Computed values

crystal  symmetry  case  theory  computed smallest direct gap [eV]  lab value
lead cadmium telluride (PbCdTe₂)  R3m  two-dimensional (2D) nanosheet, 3 ML  PBE+D3  0.930  -
niobium vanadium oxide (NbVO₅)  Cm  (010) face, thickness t = 7.4 Å  r2SCAN+D3(BJ)-ATM  2.408  -
wurtzite ZnTe(101̄0) surface  -  thickness t = 11.3 Å  PBE  1.595  ZnTe (P63mc): band gap 2.3 eV (nanostructure, micro-photoluminescence of single nanowires at room temperature)
CdHgSeTe  R3m  (11-20) surface, 8.9 Å film  HSE06  1.554  -
ordered K₀.₅Na₀.₅I(112̄0) surface  R3̄m  thickness t = 4.7 Å  HSEsol  4.614  -
ZrTiSeS5  Pm  sheet, 1 layer  HSE06  1.548  -
wurtzite MgTe  P63mc  (11-20) surface, 9.1 Å film  PBE0@PBE  4.164  bulk MgTe (β, wurtzite, P63mc): band gap 3.49 eV (direct)
LiBiCl4  C2/m  sheet, 3 layers  PBE+D3  2.987  -